First-principles data

Crystal & Symmetry & Case & Method & Theoretical band gap E$_{g}$ [eV] & expt. \\
\hline
Mg2Cd3Te5 & C2 & (100) surface, 10.2 Å film & HSE & 1.90 & Cd0.6Mg0.4Te (alloy, F-43m): band gap = 2.35 eV (film, 5 K) \\
CSi$_{7}$ & No. 12 & (1 0 0) facet, film thickness 11.2 Å & r²SCAN & 0.00 & - \\